- Ta3Mo2Rh (P4/mmm, #123): BEEF-vdW atomic volume 16.8 Å3/atom
- rhombohedral Bi (R-3m), +0.8% biaxial strain in the (11-20) plane: DFT (LDA) atomic volume 34.1 Å3/atom; vs expt.: unstrained Bi (R-3m): volume = 35.38 Å³/atom (diffraction)
- Sb4O4SeS (Pm, #6): rVV10 atomic volume 22.0 Å3/atom
- YAg2Si2 (I4/mmm, #139): DFT (PBEsol) atomic volume 17.9 Å3/atom